Cd₂MgSe₃ in P-3m1 | PBEsol+D3 | average volume per atom: 21.4 A^3/atom
As₄Hf₃ in I-43d | SG4 | average volume per atom: 18.4 A^3/atom
Ca₂MoO₈Se in I-4 | DFT (r2SCAN) | average volume per atom: 12.7 A^3/atom
Cu₄NiRu in P4/mmm | DFT (r2SCAN) | average volume per atom: 11.7 A^3/atom
HMgPRa in P3m1, ε_biax = +1% in the (0001) plane | rVV10+SOC | average volume per atom: 23.3 A^3/atom
Ga₂InN₄Sc in P2/m | PET-MAD-S 1.6+D3(BJ) (machine-learned potential) | average volume per atom: 10.5 A^3/atom
TiF3 in Pm-3m | DFT (PBEsol) | average volume per atom: 14.8 A^3/atom [lab value: TiF3 (R-3c): volume 14.53 Å³/atom (diffraction)]
yttrium vanadate in P2/c | PET-OMat-S (machine-learned potential) | average volume per atom: 12.1 A^3/atom [lab value: YVO4 (I41/amd): volume 13.28 Å³/atom (diffraction)]
DyIrSi₃ in I4mm | DFT (r2SCAN) | average volume per atom: 17.1 A^3/atom
CdMg₂Se₅Zn₂ in Imm2 | DFT (r2SCAN) | average volume per atom: 25.3 A^3/atom
CdO₆SeZr in P312 | hybrid DFT (HSE06) | average volume per atom: 12.4 A^3/atom
SnPbYI7 in Cm | DFT (PBEsol) | average volume per atom: 40.0 A^3/atom
P₃Sc₆Se₂Te in C2/m | r²SCAN+D3(BJ)-ATM+SOC | average volume per atom: 20.1 A^3/atom
As₃Ga₆P₂Sb in Pmm2 | DFT (PBEsol) | average volume per atom: 22.6 A^3/atom
Mg3N2 in R-3c, +0.5% uniaxial strain along [0001] | PET-MAD-S 1.6+D3(BJ) (machine-learned potential) | average volume per atom: 11.8 A^3/atom
CsGaInO₄Rb in P2/m | DFT (PBEsol) | average volume per atom: 15.0 A^3/atom
Mg₂MoO₈Sc₂W in C2/m | DFT (r2SCAN) (remark: not the ground state) | average volume per atom: 11.7 A^3/atom
Be₃Cd₃S₅Te in P3m1 | SevenNet-0 (machine-learned potential) | average volume per atom: 21.1 A^3/atom
CuMgP in P4/nmm | DFT (PBEsol) | average volume per atom: 14.8 A^3/atom
Al₂CuHf₂Pd in C2/m | HISS | average volume per atom: 16.4 A^3/atom
Ga₂PbSe₂Sn in R3m | DFT-LDA (remark: doubtful: the cells may differ in a second way, such as a distortion that only some of them made, so their differences needn't come from the stated change) | average volume per atom: 24.9 A^3/atom
RuNi2Cu in P-6m2, -2.25% uniaxial strain along [1-100] | MACE-MPA-0 (machine-learned potential) | average volume per atom: 11.9 A^3/atom
Ag₃O₄Sb in P-43n | PET-OMat-S (machine-learned potential) | average volume per atom: 16.0 A^3/atom
Cd₇S₄Se₂Te in Cm | DFT (PBEsol) | average volume per atom: 26.8 A^3/atom
HfN₃TiZr in P-6m2 | PET-MAD-S 1.6 (machine-learned potential) | average volume per atom: 11.0 A^3/atom
Al₃BNP₃ in Cm, at a pressure of 4 GPa | optB88-vdW | average volume per atom: 15.3 A^3/atom
MoO₆TiV₂ in R3 | DFT (PBEsol) | average volume per atom: 9.9 A^3/atom
As₃Na in R-3m | DFT (PBEsol) | average volume per atom: 33.2 A^3/atom
Hg4ZnSe2Te3 in R3m, -2% biaxial strain in the (11-20) plane | Stillinger-Weber (force field) | average volume per atom: 29.5 A^3/atom
Ga4PSb3 in Cm | hybrid DFT (HSE06) | average volume per atom: 26.6 A^3/atom
K2AgOI in P4/mmm | SevenNet-l3i5 (machine-learned potential) | average volume per atom: 28.1 A^3/atom
C₄HfMoSi₂ in P3m1, ε_biax = +2% in the (0001) plane | HSE03 | average volume per atom: 12.6 A^3/atom